Simulation summary

orthorhombic W2NbTaO8 [Cmm2] / r²SCAN / atomic volume: 12 A^3/atom
BiSbTe3, neutral point defect Bi_Te (next to 2 Bi and 1 Sb) in a sheet, 20 atoms per supercell, pure elements as reference / PBE / defect formation energy: 1.1 eV
tetragonal Pd2YSb2 [P4/nmm] / PBE / formation energy per atom: -0.7 eV/atom
monoclinic Al2In3P5 [Cm], neutral point defect v_Al (site 1 of 2), 30-atom host supercell / PBE / average outward breathing displacement of the defect's nearest neighbours: 0.092 Å / greatest distance moved by any host atom: 0.153 Å
BiSb3Se2Te4 [Cm] / PBE+D3(BJ) / atomic volume: 30 A^3/atom
tetragonal YBa2Cu3O6 [P4/mmm] / PBE / atomic volume: 15 A^3/atom [experiment: volume 14.75 Å³/atom (diffraction)]
hexagonal La2O3, (0001) slab, 6.0-Å-thick slab / PBEsol / surface formation energy: 0.8 J/m2
orthorhombic Mo3W2Ta [Cmm2] / vdW-DF-cx / density of states N(E) averaged over approximately EF ± 0.2 eV: 0.472 states/eV per atom
orthorhombic WTa [Cmmm], (0 1 0) slab, 6.9-Å-thick slab / PBE / work function: 4.8 eV
InSe, point defect Sn_In in a sheet, 1 out of 24 / r²SCAN (remark: doubtful) / total spin moment per cell: 0.500 μB / largest on-site spin moment: 0.065 μB
rhombohedral GaInNAs [R3m], neutral point defect As_Ga, 28-atom host supercell / PBEsol / density of states N(E) averaged over approximately EF ± 0.4 eV: 0.153 states/eV per atom
monoclinic Ni2Fe5 [C2/m] / PBEsol / atomic volume: 11 A^3/atom
Nb4CN [P21/m], (010) surface, 9.3 Å film / PET-OMAD-S (machine-learned potential) / surface formation energy: 2.9 J/m2
trigonal MoHfCO [P3m1] / r²SCAN / density of states N(E) averaged over approximately EF ± 0.4 eV: 0.378 states/eV per atom
rhombohedral YNa3Cl6 [R-3], (11-20) slab, 14.1-Å-thick slab / PBE (remark: doubtful: it includes the strain energy of another functional's geometry) / surface formation energy: 0.3 J/m2
trigonal Si3H [P-3m1], two-dimensional crystal, layer count 1 / LDA / computed Eg^dir: 1.301 eV
HfZrSi2O8 [I-4m2], Sb substituting for Si (site 1 of 2), 1 in 6 / PBEsol / substitutional energy: 7.3 eV
PdAu [P4/nmm], (100) surface, 7.2 Å film / r²SCAN / density of states N(E) averaged over approximately EF ± 0.2 eV: 0.884 states/eV per atom
Mo3S4Te2, neutral point defect v_S (site 3 of 4) in a sheet, 27 atoms per supercell, pure elements as reference / SevenNet-l3i5 (machine-learned potential) / defect formation energy: 2.8 eV
spinel Fe2MnO4 [Fd-3m] / PBE+U (remark: not the ground state) / net magnetic moment μ: 2.1 μ_B/atom [experiment: saturation moment per atom 0.65 μB (spinel, about 80% normal spinel)]
orthorhombic Ti3CN2 [Immm], (0 0 1) slab, 13.6-Å-thick slab / PBE / density of states N(E) averaged over approximately EF ± 0.2 eV: 0.401 states/eV per atom
orthorhombic CsPbBr3 [Pnma], (010) surface, 6.8 Å film / HSE06 / ionization potential (IP): 6.5 eV [experiment: CsPbBr3 (perovskite, Pnma): ionisation energy 5.5 eV (film, ultraviolet photoelectron spectroscopy)]
rhombohedral TlSbPBr [R3m], (11-20) slab, 4.0-Å-thick slab / PBEsol / surface formation energy: 0.3 J/m2
rhombohedral Ca3AsPO8 [R3m] / PBEsol / ε∞ (isotropic average): 3.411 / static refractive index n(0) averaged over directions: 1.847 / ne − no: 0.019
hexagonal MoCrCN [P-6m2] / PBEsol / bulk modulus B: 371 GPa
monoclinic ZnMgCl4 [C2/m], two-dimensional crystal, 4 layers thick / PBE+D3(BJ) / average nearest-neighbor distance: 2.480 Å / vertical distance between the top and bottom atoms: 20.34 Å / average spacing between adjacent layers: 5.857 Å
orthorhombic CdLaCsN2 [Cmc21], (1 0 0) slab, 3.7-Å-thick slab / PBEsol / average nearest-neighbor distance: 2.254 Å / separation of the film's two opposite outermost atomic planes: 4.421 Å / shortest interatomic contact: 2.042 Å
L10 PtNi / PBEsol / length of lattice vector a: 2.680 Å / lattice constant c: 3.570 Å / crystal density: 16.44 g/cm³ / average nearest-neighbor distance: 2.603 Å / shortest interatomic contact: 2.603 Å
Ba3TaTi2O9 [P-3m1], neutral O vacancy (next to 1 Ta and 1 Ti), 30-atom cell, from the pure elements / PBEsol (remark: doubtful: it includes the strain energy of another functional's geometry) / defect formation energy: 6.5 eV
WSTe [P63mc], sheet, 2 layers / PBE+D3(BJ) / cleavage energy Ecl: 0.8 J/m2
monoclinic Te2TiO6 [P21/c] / SevenNet-0 (machine-learned potential) / formation energy per atom: -1.7 eV/atom
wurtzite MgO [P63mc], neutral Mg vacancy, 48-atom cell, O-rich / PBE / defect formation energy: 3.3 eV